Simulation summary

| Crystal | Symmetry | experimental value | Theory | Volume [Å³ per atom] |
|---|---|---|---|---|
| Cs2Rh4SiAs3 | Amm2 | - | r2SCAN | 24.1 |
| Na4CaCr3O12 | Ia-3 | - | r2SCAN | 13.2 |
| Ni2In2Sn | P3m1 | - | r2SCAN | 17.7 |
| Cd2(SO4)S | I-42d | - | HSE06 | 18.4 |
| CsRhPd3Te2 | Amm2 | - | r2SCAN | 24.8 |
| Ag2CdSnSeS3 | Cm | - | r2SCAN+rVV10 | 24.9 |
| MnCoAl2 | R-3m | - | r2SCAN | 12.4 |
| Zr3SnO8 | Ia-3 | - | PBEsol | 11.3 |
| PbSn4O10 | P4_2/mnm | - | r2SCAN+rVV10 | 12.4 |
| Nb2W3Ir | P4/mmm | - | r2SCAN | 16.3 |
| LaY2Hf6N9 | P-31m | - | r2SCAN | 12.8 |
| LiMgSbO4 | I-42d | - | r2SCAN | 11.1 |
| NbS3-I | P-1 | - | HSE06+D3 | 18.0 |
| Ti2Ta4C5 | C2/m | - | r2SCAN | 11.7 |
| Fe3AlSi2P | Pmma | - | r2SCAN | 11.3 |
| KAg3GaTa3O12 | R-3 | - | r2SCAN | 11.7 |
| Hf2GeAsS4 | P-3m1 | - | HSE06 | 26.0 |
| Cu4Si | P213 | - | r2SCAN | 11.7 |
| cubic BaFeO3 | Pm-3m | BaFeO3 (R3m): volume 13.08 Å³/atom (293 K, diffraction) | r2SCAN+U | 12.4 |
| Zn12ScZrTi4O7N11 | Pm | - | HSE06 | 12.0 |
| thallium gallium telluride | I4/mcm | volume 30.48 Å³/atom (diffraction) | r2SCAN+rVV10 | 30.6 |
| Ni5Mn2O8 | Immm | - | r2SCAN+U | 9.9 |
| BaLa2GeS2 | P-3m1 | - | r2SCAN | 30.0 |
| La3SmSi4O5N6 | P213 | - | r2SCAN | 14.1 |
| Tl4SrTe3 | I4/mcm | - | r2SCAN+rVV10 | 33.1 |
| Ni2GaGeSi2 | R3m | - | r2SCAN | 13.9 |
| HfInB | P-3m1 | - | r2SCAN | 16.3 |
| PbMg(BO3)2 | R-3 | - | r2SCAN | 10.1 |
| ScAl7P8 | P3m1 | - | r2SCAN+rVV10 | 21.1 |
| alpha-quartz silica | P3_221 | volume 12.62 Å³/atom (diffraction) | r2SCAN+rVV10 | 12.3 |
| Bi4Au2O9 | P-42_1c | Bi4Au2O9 (Pbca): volume 15.05 Å³/atom (diffraction) | r2SCAN | 15.4 |
| CaCoPt4AuSn | P4/mmm | - | r2SCAN | 16.8 |